DFT results

## Ba₄HgSn₆ intermetallic (space group P-6m2)
r2SCAN+rVV10 results
minimum plasma energy ħω_p over all directions: 0.87 eV
ħω_p (max): 2.58 eV
RMS Fermi velocity v_F,rms: 3.22 10⁵ m/s
ρλ: 62.6 10⁻¹⁶ Ω m²
best-axis ρλ product: 27.0 10⁻¹⁶ Ω m²
resistivity–mean free path product along the least favorable axis: 184.0 10⁻¹⁶ Ω m²

## NaSr₂AuO₄ (sodium strontium gold oxide) (space group P4/mmm)
r2SCAN results
incompressibility: 94 GPa

## Ag₂O (silver oxide) (space group I4₁/amd)
r2SCAN results
enthalpy of formation: -0.1 eV atom⁻¹
experimental value: Ag2O (Pn-3m): formation enthalpy = -31.05 kJ/mol, or -0.1073 eV/atom (298.15 K)

## TaSbO4 (space group Pna21)
r2SCAN results
static dielectric constant κ: 67

## AgCuI₂ (silver copper iodide) (space group P4/nmm)
r2SCAN, averaged at 300 K results
mean hole effective mass m_h*: 1.34 m_0

## NaTlS₂ (sodium thallium sulfide) (space group I4₁/amd)
HSE06 results
calculated VBM–CBM gap: 1.7 eV

## SrNbO₃ (strontium niobium oxide) (space group Im-3)
r2SCAN results
V/N: 13 A^3/atom
experimental value: SrNbO3 (Pnma): volume = 13.07 Å³/atom (diffraction)

## AcVO₄ (actinium vanadium oxide) (space group I4₁/amd)
r2SCAN results
magnetic moment: 0.0 Bohr magnetons per atom

## Ag₅Te₂Br (space group Pnma)
r2SCAN results
incompressibility: 40 GPa

## PaHO (space group F-43m)
r2SCAN results
magnetic moment: 0.0 Bohr magnetons per atom

## AgReO₄ (silver rhenium oxide) (space group P3₁21)
HSE06 results
calculated VBM–CBM gap: 3.8 eV

## low-temperature Mg₂NiH₄
HSE06 results
calculated VBM–CBM gap: 2.5 eV
experimental value: band gap = 1.68 eV (low-temperature monoclinic, powder, resistivity and reflection)

## CaHgTl intermetallic (space group P-6m2), wavelength: 633, thickness: 10
PBEsol, for the best-conducting or the mean polarisation results
remark: above a zero of ε1 at 2.54 eV that is too damped to count
lowest plasmon excitation energy (polarization-averaged or polarized along the best-conducting direction): 6.33 eV

## KHg₂ intermetallic (space group Imma)
r2SCAN results
phonon-limited resistivity at 300 K along the most conductive direction (r2SCAN): 48.53 μΩ·cm
resistivity anisotropy ρ_max/ρ_min (r2SCAN): 1.37
phonon-limited resistivity at 77 K from the Ziman formula (r2SCAN): 14.13 μΩ·cm
r2SCAN relative temperature coefficient of the electron-phonon resistivity, d(ln ρ)/dT, at 300 K: 0.335 % per K
Drude relaxation time at 300 K (r2SCAN): 4.7 fs
ħω_p (r²SCAN): 4.28 eV

## Sr₆In₄N₅ (strontium indium nitride) (space group Cmmm)
a learned potential, which relaxed it where DFT didn't results
volume of the structure optimised with an ML potential alone: 21.46 A^3/atom
formation energy from geometry optimization with a machine learning interatomic potential alone: -0.484 eV atom⁻¹
energy above the convex hull after relaxation with a machine-learned potential alone: 71 meV per atom

## TlSmSe₂ (thallium samarium selenide) (space group R-3m)
HSE06 results
remark: 4f levels left out
calculated E_g^dir: 2.47 eV

## Y₂AsTe (space group R-3m)
r2SCAN+rVV10 results
V/N: 27 A^3/atom

## SbO2F (space group Cc)
HSE06 results
calculated VBM–CBM gap: 3.3 eV

## Ba₂OTe (space group P4/nmm)
r2SCAN+rVV10 with independent particles and HSE06's gap, at long wavelengths results
long-wavelength birefringence in the independent-particle approximation: 0.053
n(0) (IPA): 2.21

## CuAsTe (space group Pnma)
HSE06 results
calculated VBM–CBM gap: 0.0 eV

## LiPt₃B (lithium platinum boride) (space group P-62m)
r2SCAN results
enthalpy of formation: -0.6 eV atom⁻¹

## zircon LuVO₄
HSE06 results
calculated E_g^dir: 4.48 eV
experimental value: band gap = 3.79 eV (normal-incidence reflectance maximum)

## Hf₂SeBr₅ (space group Amm2)
r2SCAN+rVV10 results
mass per unit volume: 5.72 g/cm^3
signed distance to the hull of all other phases (positive above): 55 meV per atom
cohesive energy E_c: 4.43 eV atom⁻¹
DOS at E_F: 0.13 per eV per atom

## RbS2 (space group C2)
r2SCAN+rVV10 results
V/N: 30 A^3/atom